Simulation summary

[HSE06] MgZn3S4 (Pmm2), substitutional Se impurity at the S site (Se_{S}) (next to 2 Mg and 2 Zn), on 1 of 16 sublattice sites: theoretical widest band gap in the vicinity of the Fermi level = 3.460 eV, theoretical energy of the lowest unoccupied state relative to the highest occupied state = 3.460 eV [lab value: Zn0.75Mg0.25S (alloy, P63mc): band gap 3.95 eV (film, 300 K, optical transmission)]